First-principles data

| Formula | Symmetry | System | Method | Remark | Result | experiment |
|---|---|---|---|---|---|---|
| Sc6As2PSe3 | C2/m | uniaxial strain ∥ [100]: +2.4% | r2SCAN | - | longest distance from P to its first shell of neighbours 2.707 Å; mean transverse strain -0.524 % | - |
| NbTiGe | Pmmn | - | HSE06 | - | theoretical band gap 0.00 eV | - |
| La2TeSeS | P2/m | - | rVV10 | doubtful | hole mass (harmonic mean over directions) 0.873 m_e | - |
| In4PTe3 | Pm-3m | - | WC | doubtful: it includes the strain energy of another functional's geometry | energy of mixing from InTe and InP in the Fm-3m structure 82.98 meV/atom | - |
| SrLaCo2N2 | P-4m2 | on the lattice of SrLaRh2N2 | r2SCAN | - | lowest optical phonon at the zone centre (negative if imaginary) 93.74 cm⁻¹ | - |
| Na2ClBr | P4/mmm | - | TPSS | - | theoretical band gap 4.81 eV | - |
| PtS | P42/mmc | -1.6% biaxial strain in the (110) plane | PBEsol | without LO-TO splitting | highest zone-center phonon 486 cm⁻¹ | - |
| Nb2ZrCN2 | I4mm | - | PET-MAD-S 1.6 (machine-learned potential) | - | bulk modulus 242 GPa | - |
| TaVRu2 | P4/mmm | on the lattice of ZrVRu2 | PBEsol | - | theoretical band gap 0.00 eV | - |
| GaTi4GeN2 | P-6m2 | - | PBEsol+DMFT | - | largest lasting moment of a d shell in the paramagnet 0.110 μB; largest instantaneous moment of a d shell 1.561 μB; mass enhancement of the quasiparticles 1.171 | - |
| In5Mg3Au4 | P-43m | - | PBEsol | - | density of states within about 0.4 eV of the Fermi level 0.365 states/eV per atom; shear modulus (Hill average) 25.76 GPa; Young's modulus (Hill average) 69.29 GPa; elastic constant C11 105.0 GPa; elastic constant C12 58.99 GPa; elastic constant C44 27.79 GPa | - |
| Mo4Ti3Ta | Pmm2 | cell parameters taken from TaW3Mo4 | r2SCAN | - | mean distance to the nearest neighbour 2.598 Å; mean distance from the Ti site to its 14 nearest neighbours 2.944 Å | - |
| InNaRb2I4 | P2/m | biaxially strained by +1.5% in the (100) plane, cell otherwise fixed | r2SCAN | - | theoretical band gap 3.14 eV | - |
| Mo2WS2Se4 | Cm | uniaxial strain ∥ [010]: +1.2% | GFN1-xTB (tight binding) | - | volume 18.8 Å³ per atom | - |
| anti-ThCr2Si2-type BiGd2O2 | - | -2% isotropic strain within the (001) plane | PBEsol | without LO-TO splitting | highest zone-center phonon 531 cm⁻¹ | - |
| BiZnI | Cmcm | - | PBEsol0 | doubtful | theoretical smallest direct gap 1.086 eV | - |
| R-Nb2O5 | C2/m | -3% uniaxial strain along [001] | r2SCAN+D3(BJ)-ATM | - | volume 13.7 Å³ per atom | unstrained Nb2O5 (C2/m): volume 14.64 Å³/atom (diffraction) |
| Zn3Zr2Ti | P4/mmm | - | r2SCAN | - | density of states within about 0.4 eV of the Fermi level 0.539 states/eV per atom | - |
| InWTaC | P-6m2 | - | AM05 | - | density of states within about 0.2 eV of the Fermi level 0.446 states/eV per atom | - |
| Al2CTe | I-42d | - | PBEsol | - | volume 18.5 Å³ per atom | - |
| AgBa2 | I4/mcm | - | r2SCAN | without LO-TO splitting | highest zone-center phonon 83 cm⁻¹ | - |
| WMoGa2O8F2 | P-4m2 | - | PBEsol | - | volume 13.1 Å³ per atom | - |
| WScMgO4 | Imma | - | HSE06 | - | formation energy -2.47 eV per atom | - |
| RhYP | P-62m | - | PBEsol | - | formation energy -1.31 eV per atom | - |